{"formula": "CoAuCuBi3", "sg": "P-3m1", "case": "-1.6% biaxial strain in the (11-20) plane", "xc": "PBEsol", "mean atomic volume [Å^3/atom]": 21.0}
{"formula": "RuAgP", "sg": "#216", "xc": "r²SCAN", "mean atomic volume [Å^3/atom]": 15.4}
{"formula": "Hf6ZrTiN2", "sg": "P4/mmm", "xc": "r²SCAN", "mean atomic volume [Å^3/atom]": 17.9}
{"formula": "MgInSnSb", "sg": "#99", "xc": "r²SCAN", "mean atomic volume [Å^3/atom]": 25.9}
{"formula": "LuNiGa5", "sg": "#123", "xc": "optB86b-vdW", "mean atomic volume [Å^3/atom]": 16.7}
{"formula": "Ga2AlP3", "sg": "#8", "case": "at 2 gigapascals", "xc": "PBEsol+D3", "mean atomic volume [Å^3/atom]": 19.9}
{"formula": "Be2Cd2Se3Te", "sg": "C2", "xc": "PET-MAD-S 1.6+D3(BJ) (machine-learned potential)", "mean atomic volume [Å^3/atom]": 23.1}
{"formula": "SrCaTi2O6", "sg": "I-42m", "xc": "MACE-MPA-0 (machine-learned potential)", "mean atomic volume [Å^3/atom]": 11.9}
{"formula": "Zr2GeC MAX phase", "xc": "LDA", "mean atomic volume [Å^3/atom]": 15.8}
{"formula": "PtS", "sg": "P42/mmc", "case": "+0.75% biaxial strain in the (001) plane", "xc": "PBEsol", "mean atomic volume [Å^3/atom]": 18.4, "measured": "unstrained PtS (P42/mmc): volume 18.36 Å³/atom (diffraction)"}
{"formula": "ScIn2AlN4", "sg": "#139", "xc": "MACE-MPA-0 (machine-learned potential)", "mean atomic volume [Å^3/atom]": 11.6}
{"formula": "Fe3Co4Ga", "sg": "#123", "xc": "PBEsol", "mean atomic volume [Å^3/atom]": 11.1}
{"formula": "MgMnO3", "sg": "#63", "xc": "PBEsol", "remark": "not the ground state", "mean atomic volume [Å^3/atom]": 13.5}
{"formula": "HfNbSe2Te2", "sg": "#12", "case": "(100)-plane biaxial strain: +1%", "xc": "r²SCAN+rVV10", "mean atomic volume [Å^3/atom]": 26.7}
{"formula": "NbNi2Al8", "sg": "#71", "xc": "HSE06", "mean atomic volume [Å^3/atom]": 14.8}
{"formula": "MgZnPb4Sn2Se4S4", "sg": "Pm", "case": "at 2 GPa", "xc": "PBEsol", "mean atomic volume [Å^3/atom]": 23.5}